{"formula": "cubic perovskite BaNbO₃", "sg": "Pm3̄m, cubic", "case": "(001) in-plane biaxial strain of -2%", "xc": "GGA-PBEsol", "density of states N(E) averaged over approximately EF ± 0.2 eV [states/eV per atom]": 0.234, "strain energy per atom [meV/atom]": 14.55, "mean biaxial stress (tension positive) [GPa]": -8.861}
{"formula": "W₃MoS₄Te₄", "sg": "Pm, monoclinic", "case": "uniaxial strain ε = +3% along [010]", "xc": "PBE+D3(BJ)", "density of states N(E) averaged over approximately EF ± 0.4 eV [states/eV per atom]": 0.320, "strain energy per atom [meV/atom]": 8.153, "applied uniaxial stress (σ > 0 for tension) [GPa]": 3.841}
{"formula": "GaAlBP3", "sg": "C2221", "case": "+1.5% shear strain between [010] and [001]", "xc": "GGA-PBEsol", "directional harmonic mean hole mass ⟨1/mh*⟩⁻¹ [m0]": 0.316}
{"formula": "Al₂SeS", "sg": "R3m, rhombohedral", "case": "(0001) in-plane biaxial strain of +1.2%", "xc": "PBE+D4", "calculated Eg^dir [eV]": 2.013}
{"formula": "tetragonal HfO₂", "case": "uniaxial strain ε = +2% along [001]", "xc": "GGA-PBEsol", "average Poisson strain [%]": -0.208}
{"formula": "ZnHgTe₂", "sg": "P4̄m2, tetragonal", "xc": "WC", "remark": "doubtful: the gap is so narrow that the bands may be crossed or inverted", "calculated Eg [eV]": 0.1}
{"formula": "BiFeO₃", "sg": "P4mm, tetragonal", "case": "under 2 GPa", "xc": "HSE", "maximum local spin moment [μB]": 4.080, "observed": "BiFeO3 (R3c) at ambient pressure: ordered moment = 3.75 μB (for Fe)"}
{"formula": "Mn₂ZnTe₃", "sg": "P3̄m1, trigonal", "case": "uniaxial strain ε = -1.5% along [0001]", "xc": "r²SCAN", "density of states N(E) averaged over approximately EF ± 0.2 eV [states/eV per atom]": 0.444, "spin polarisation near the Fermi level [%]": 8.71, "maximum local spin moment [μB]": 4.184}
{"formula": "RbCuScN₂", "sg": "P4̄m2, tetragonal", "xc": "GGA-PBE", "cell length a [Å]": 3.867, "c lattice constant [Å]": 6.414, "density [g/cm3]": 3.843, "mean nearest-neighbour (NN) spacing [Å]": 2.296, "shortest N–X distance (X in the first shell) [Å]": 2.105, "maximum distance from N to its first-shell neighbors [Å]": 2.105}
{"formula": "B35 FeGe", "case": "magnetic ordering: ferromagnetic", "xc": "GGA-PBEsol", "magnetic moment per atom [μB per atom]": 0.7, "observed": "FeGe (cubic B20, P213): saturation moment per atom = 0.5 μB"}
{"formula": "Sc₄AlN₅", "sg": "C2/m, monoclinic", "case": "+3% (010) biaxial strain, out-of-plane dimension fixed", "xc": "PET-OMAD-S (machine-learned potential)", "strain energy per atom [meV/atom]": 28.51, "mean biaxial stress (tension positive) [GPa]": 13.51}
{"formula": "Hf₃Zr₂N₅", "sg": "R3̄m, rhombohedral", "case": "uniaxial strain ε = +2% along [11̄00]", "xc": "GGA-PBEsol", "atomic volume [Å³ per atom]": 12}
{"formula": "full-Heusler VNi₂Sn", "xc": "SevenNet-0 (machine-learned potential)", "atomic volume [Å³ per atom]": 14, "observed": "volume = 13.74 Å³/atom (diffraction)"}
{"formula": "Ni₂Cu₃Al₂", "sg": "R3m, rhombohedral", "case": "(0001) in-plane biaxial strain of -2%", "xc": "GGA-PBEsol", "remark": "doubtful", "mean biaxial stress (tension positive) [GPa]": -6.641}
{"formula": "Si5C4Ge", "sg": "Imm2", "case": "-3% uniaxial strain along [010]", "xc": "r²SCAN", "atomic volume [Å³ per atom]": 12}
{"formula": "CuZn₂GaS₄", "sg": "I4̄2m, tetragonal", "case": "uniaxial strain ε = -1.5% along [001]", "xc": "GGA-PBEsol", "remark": "doubtful", "mean clamped-ion dielectric constant": 7.168, "static refractive index n(0) averaged over directions": 2.677}
{"formula": "Ag₂FBr", "sg": "P4/mmm, tetragonal", "xc": "LDA", "formation enthalpy [eV/atom]": -0.7}
{"formula": "HfTiSi2O8", "sg": "I-4m2", "case": "on the lattice of HfZrSi2O8", "xc": "HSE", "calculated Eg [eV]": 3.8}
{"formula": "Cd₂SSe", "sg": "I2₁2₁2₁, orthorhombic", "case": "(001) in-plane biaxial strain of -1%", "xc": "GGA-PBEsol", "effective mass of electrons [m0]": 0.08}
{"formula": "Sr₃HfMn₂O₉", "sg": "P4mm, tetragonal", "case": "-2.25% (001) biaxial strain, out-of-plane dimension fixed", "xc": "LDA", "magnetic moment per atom [μB per atom]": 0.0}
{"formula": "3C-SiC", "xc": "PET-OMat-S (machine-learned potential)", "atomic volume [Å³ per atom]": 10, "observed": "volume = 10.35 Å³/atom (diffraction)"}
{"formula": "K₂HgZnAs₂", "sg": "P6̄m2, hexagonal", "xc": "PET-OMat-S (machine-learned potential)", "remark": "without LO-TO splitting", "highest optical phonon frequency at Γ [cm-1]": 182}
{"formula": "RuCo", "sg": "P3m1, trigonal", "case": "uniaxial strain ε = -0.8% along [0001]", "xc": "GGA-PBEsol", "density of states N(E) averaged over approximately EF ± 0.2 eV [states/eV per atom]": 1.010, "spin polarisation near the Fermi level [%]": -11.33, "maximum local spin moment [μB]": 1.370, "strain energy per atom [meV/atom]": 1.092, "applied uniaxial stress (σ > 0 for tension) [GPa]": -3.598}
{"formula": "GaAlSe₃", "sg": "C2/m, monoclinic", "xc": "r²SCAN", "remark": "doubtful", "directional harmonic mean hole mass ⟨1/mh*⟩⁻¹ [m0]": 0.305}